{"formula": "Mg3N2", "sg": "P6_3/mmc, No. 194", "xc": "r²SCAN50", "theoretical band gap [eV]": 5.3, "observed": "Mg3N2 (anti-bixbyite, Ia-3): band gap = 2.8 eV"}
{"formula": "HSeTeY", "sg": "Pm, No. 6", "xc": "LDA", "volume [Å³ per atom]": 25}
{"formula": "Mg2NiSc2", "sg": "I4/mmm, No. 139", "case": "biaxially strained by +2% in the (001) plane, cell otherwise fixed", "xc": "MACE-MPA-0 (machine-learned potential)", "remark": "without LO-TO splitting", "highest zone-center phonon [cm⁻¹]": 230}
{"formula": "CoRhTaZn", "sg": "I-4m2, No. 119", "case": "at 20 GPa", "xc": "HSE06", "remark": "without LO-TO splitting", "highest zone-center phonon [cm⁻¹]": 270}
{"formula": "GeSi7", "sg": "Cm, No. 8", "xc": "LC-ωPBE", "theoretical smallest direct gap [eV]": 5.730}
{"formula": "Ti2Pd2Zn2InAl", "sg": "P-4m2", "xc": "PBEsol", "lowest optical phonon at the zone centre (negative if imaginary) [cm⁻¹]": 26.57}
{"formula": "CaTiNbIr2", "sg": "I-4m2", "xc": "r2SCAN", "phonon-limited resistivity at 300 K [μΩ cm]": 26}
{"formula": "IrPtSn4", "sg": "P4/mmm, No. 123", "xc": "LDA", "volume [Å³ per atom]": 21}
{"formula": "MgO6Sr5", "sg": "C2/m, No. 12", "xc": "MACE-MPA-0 (machine-learned potential)", "shear modulus (Hill average) [GPa]": 49.44, "Young's modulus (Hill average) [GPa]": 124.4, "Poisson's ratio (Hill average)": 0.258, "longitudinal speed of sound in a polycrystal [km/s]": 5.665, "transverse speed of sound in a polycrystal [km/s]": 3.236, "elastic Debye temperature [K]": 421.6}
{"formula": "Ag2S4SnZn", "sg": "I-42m, No. 121", "case": "+1% biaxial strain parallel to (001)", "xc": "r2SCAN", "volume [Å³ per atom]": 23}
{"formula": "2H-CrS2", "case": "[11-20]–[0001] shear strain: +5.4%", "xc": "r²SCANh", "theoretical smallest direct gap [eV]": 1.561}
{"formula": "CaGa6Pd", "sg": "P4/mmm, No. 123", "xc": "PBEsol", "formation energy [eV per atom]": -0.4}
{"formula": "AsNa2PRb4", "sg": "P-6m2, No. 187", "xc": "HSE06", "formation energy [eV per atom]": -0.3}
{"formula": "Ba4Ga5InSi2", "sg": "Imm2, No. 44", "xc": "PBEsol", "volume [Å³ per atom]": 28}
{"formula": "CdCl6Nb2", "sg": "C2/m, No. 12", "xc": "PBEsol", "remark": "doubtful: it includes the strain energy of another functional's geometry", "formation energy [eV per atom]": -1.2}
{"formula": "Al2Ga3N2Sb3", "sg": "R3m, No. 160", "xc": "AM05", "density of states within about 0.2 eV of the Fermi level [states/eV per atom]": 0.235}
{"formula": "Al3Li2NiY3", "sg": "P-62m, No. 189", "xc": "MACE-MPA-0 (machine-learned potential)", "volume [Å³ per atom]": 20}
{"formula": "AlLaPd2", "sg": "R-3m, No. 166", "xc": "PBEsol", "formation energy [eV per atom]": -0.9}
{"formula": "CdHfO4Zn", "sg": "Amm2, No. 38", "xc": "r²SCAN+D3(BJ)-ATM", "remark": "doubtful", "hole mass (harmonic mean over directions) [m_e]": 1.714}
{"formula": "AgLaSb2", "sg": "P4/nmm, No. 129", "xc": "r²SCAN+SOC", "density of states within about 0.2 eV of the Fermi level [states/eV per atom]": 0.208}
{"formula": "Ga4InSb5", "sg": "Imm2, No. 44", "xc": "PET-OMAD-S (machine-learned potential)", "elastic Debye temperature [K]": 223.2}
{"formula": "Al3PtTaTi", "sg": "Amm2, No. 38", "xc": "vdW-DF3-opt1", "volume [Å³ per atom]": 15}
{"formula": "Cu3AsSe4", "sg": "P-43m", "case": "at 0.5 GPa", "xc": "HSE06", "lowest optical phonon at the zone centre (negative if imaginary) [cm⁻¹]": 55.43}
{"formula": "AgGaZr2", "sg": "Fm-3m, No. 225", "xc": "rMS-RPBEl", "formation energy [eV per atom]": -0.4}
{"formula": "Ge2O8SiSn", "sg": "P-4, No. 81", "xc": "PBEsol", "formation energy [eV per atom]": -1.9}
{"formula": "Ag2Si", "sg": "R-3m", "xc": "PBEsol", "bulk modulus [GPa]": 109}
{"formula": "delafossite AlCuO2", "sg": "R-3m, No. 166", "xc": "mTASK", "theoretical smallest direct gap [eV]": 3.336}
{"formula": "GeInN2Ti4", "sg": "P-6m2, No. 187", "xc": "PBEsol", "density of states within about 0.2 eV of the Fermi level [states/eV per atom]": 0.528, "shear modulus (Hill average) [GPa]": 91.20, "Young's modulus (Hill average) [GPa]": 231.2, "elastic constant C11 [GPa]": 263.1, "elastic constant C12 [GPa]": 101.2, "elastic constant C13 [GPa]": 122.8}
{"formula": "Ag3Cl6CuNa2", "sg": "C2, No. 5", "case": "biaxially strained by -3.6% in the (100) plane, cell otherwise fixed", "xc": "PBEsol", "remark": "without LO-TO splitting", "highest zone-center phonon [cm⁻¹]": 252}
{"formula": "STi", "sg": "P-6m2, No. 187", "xc": "LDA", "density of states within about 0.2 eV of the Fermi level [states/eV per atom]": 0.195, "mean Fermi velocity [10⁵ m/s]": 2.247}
{"formula": "Ga4HfSb4Sc3", "sg": "I4mm, No. 107", "xc": "OFR2", "volume [Å³ per atom]": 21}
{"formula": "SiP", "sg": "P-3m1", "xc": "rev-vdW-DF2", "theoretical smallest direct gap [eV]": 1.877, "observed": "SiP (Cmc21): band gap = 1.71 eV"}